Calculations on SnBaF6 (Fm-3m, cubic) with DFT (PBEsol) yield a V/N of 23.5 Å³ per atom. With MACE-MPA-0 (machine-learned potential), we obtain for InYOSe2 (P4/nmm, tetragonal) a V/N of 22.0 Å³ per atom. With BEEF-vdW, we obtain for PbYb3C (Pm-3m, cubic) a V/N of 25.4 Å³ per atom. Calculations on CuBa2LiO4 (P4/mmm, tetragonal) with vdW-DF2 yield a V/N of 16.8 Å³ per atom. With DFT (PBEsol), we obtain for Ni9ZnSb2 (I4/mmm) (I4/mmm order with 56% unlike pairs) a V/N of 11.9 Å³ per atom. With PET-OMat-S (machine-learned potential), we obtain for FeMn3B3C (Pm, monoclinic) (+2.4% equibiaxial strain in (001)) a V/N of 8.3 Å³ per atom. Experimentally, ZnS (16-layer polytype, P63mc) has a volume of 19.78 Å³/atom (diffraction). Calculations on 6H-ZnS with DFT (LDA) yield a V/N of 18.7 Å³ per atom. Calculations on ordered inverse spinel TiMg2O4 with SevenNet-l3i5 (machine-learned potential) yield a V/N of 11.0 Å³ per atom. With DFT (PBEsol), we obtain for In5AlP4As2 (P3m1) a V/N of 25.4 Å³ per atom. With r2SCAN-L, we obtain for Ag8Ti (I4/mmm, tetragonal) a V/N of 17.7 Å³ per atom. As measured, Se (P21/c) at ambient pressure has a volume of 30.28 Å³/atom (diffraction). With r2SCAN+D4, we obtain for Se (R-3m, rhombohedral) (at 4 GPa) a V/N of 23.5 Å³ per atom. With DFT (PBEsol), we obtain for ScNiBi2 (P4/nmm) a V/N of 21.6 Å³ per atom.